Simulation summary

Pd<sub>2</sub>B (Pnnm), -3.6% (100) biaxial strain, out-of-plane dimension fixed
functional: HSE06 hybrid DFT
remark: without LO-TO splitting
highest phonon wavenumber at q = 0 (without LO–TO splitting): 650 1/cm

rhombohedral Al4C3 (R-3m), +2.4% uniaxial strain along [11-20]
functional: DFT (PBEsol)
remark: without LO-TO splitting
highest phonon wavenumber at q = 0 (without LO–TO splitting): 858 1/cm
expt.: unstrained Al4C3 (R-3m): highest zone-centre phonon = 864.4 cm⁻¹ (powder, Raman)

Mn<sub>2</sub>CoGe (F-43m), +0.75% [001] uniaxial strain
functional: CHGNet 0.3.0 (machine-learned potential)
remark: without LO-TO splitting
highest phonon wavenumber at q = 0 (without LO–TO splitting): 151 1/cm

Sn<sub>2</sub>PtS<sub>3</sub>Se<sub>3</sub> (P3m1), +2.4% [0001] uniaxial strain
functional: PET-OMat-S+D3(BJ) (machine-learned potential)
remark: without LO-TO splitting
highest phonon wavenumber at q = 0 (without LO–TO splitting): 320 1/cm